First-principles data

compound & symmetry & system & functional & remark & result & measured \\
\hline
rhombohedral Sr2RuGa & R3m & pressure: 4.5 GPa & HSEsol & - & N(E) within ~0.2 eV of EF 0.713 states/eV per atom; Fermi velocity averaged over the Fermi surface 4.041 10⁵ m/s & - \\
orthorhombic TaMo3Au2 & Amm2 & - & GGA-PBEsol & - & ΔEf 0.07 eV atom⁻¹ & - \\
HfNbMo2C4 & Cmmm & - & GGA-PBEsol & - & calculated Eg 0.00 eV & - \\
monoclinic Sr2InSbO6 & C2/m & - & optB88-vdW & - & cell volume per atom 14.0 Å^3/atom & - \\
cubic perovskite BaMoO3 & - & uniaxial strain ε = -1% along [001] & GGA-PBEsol & - & N(E) within ~0.2 eV of EF 0.364 states/eV per atom; strain energy 0.791 meV atom⁻¹; σ (uniaxial, tension positive) -2.405 GPa & - \\
orthorhombic GaAl3PAs3 & Amm2 & under biaxial strain of +3% in the (001) plane & PET-OMat-S (machine-learned potential) & - & cell volume per atom 23.6 Å^3/atom & - \\
trigonal Li2CaSe2 & P-3m1 & - & GGA-PBEsol & - & static εr 9.7 & - \\
rhombohedral GaAl3N4 & R-3m & uniaxial strain ε = +0.75% along [1-100] & GGA-PBEsol & without LO-TO splitting & ω_max(Γ) 802 1/cm & - \\
tetragonal Ir3In2Al & P4/mmm & - & r²SCAN & without LO-TO splitting & ω_max(Γ) 364 1/cm & - \\
orthorhombic Mg2Cd3O5 & Imm2 & - & MS-PBEl & - & ΔEf -1.56 eV atom⁻¹ & - \\
L11 PtCu & R-3m & +4.5% biaxial strain in the (11-20) plane & SCAN & - & N(E) within ~0.2 eV of EF 0.434 states/eV per atom; Fermi velocity averaged over the Fermi surface 7.611 10⁵ m/s & - \\
orthorhombic TaNb2W2Mo & Amm2 & - & r²SCAN & - & lattice constant a 3.212 angstrom; b lattice parameter 4.534 angstrom; c-axis lattice parameter 13.81 angstrom; calculated density 13.71 g/cm^3; nearest-neighbor distance averaged over all atoms 2.759 angstrom & - \\
Rb2TeCl6 & I4/m & - & SevenNet-l3i5 (machine-learned potential) & - & ΔEf -1.33 eV atom⁻¹ & Rb2TeCl6 (Fm-3m): formation enthalpy = -1231 kJ/mol (powder, 298 K, solution calorimetry in hydrochloric acid) \\
α-silicon nitride & - & +4.5% biaxial strain in (11-20), no Poisson relaxation & GGA-PBEsol & doubtful: the cell isn't fully relaxed & strain energy 68.09 meV atom⁻¹; avg. in-plane stress (+ = tension) 21.10 GPa & - \\
A15 Mo3Ir & - & - & LDA & - & N(E) within ~0.2 eV of EF 1.142 states/eV per atom & - \\
tetragonal VGeBi & I4mm & - & r²SCAN & - & N(E) within ~0.2 eV of EF 0.838 states/eV per atom; Fermi velocity averaged over the Fermi surface 3.745 10⁵ m/s & - \\
cubic Ba3GeN & Pm-3m & lattice fixed to that of Ba3SnN & LAK & - & N(E) within ~0.2 eV of EF 1.547 states/eV per atom & - \\
rhombohedral Zn3MoO6 & R3 & - & GGA-PBEsol & - & electron effective mass 0.78 m_0 & - \\
orthorhombic FeRhPt4 & Amm2 & lattice fixed to that of FeRhNi4 & GGA-PBEsol & without LO-TO splitting & ω_max(Γ) 378 1/cm & - \\
pyrite-type platinum pernitride & - & +2.4% biaxial strain in (001), no Poisson relaxation & LDA & - & calculated Eg 1.04 eV & - \\
trigonal GaAl2BP4 & P3m1 & - & RPA@r²SCAN & - & ΔEf -0.46 eV atom⁻¹ & - \\
cubic BaPt4Cd & F-43m & +2% biaxial strain in (001), no Poisson relaxation & GGA-PBEsol & - & N(E) within ~0.2 eV of EF 0.767 states/eV per atom; strain energy 14.44 meV atom⁻¹; avg. in-plane stress (+ = tension) 5.720 GPa & - \\
trigonal Cd7ZnTe8 & P3m1 & - & Stillinger-Weber (force field) & - & lowest Γ-point phonon frequency excluding acoustic modes (imaginary reported as negative) 18.51 1/cm & - \\
tetragonal Mn2InGa & P4/mmm & lattice fixed to that of Ti2InGa & HSE & without LO-TO splitting & ω_max(Γ) 209 1/cm & - \\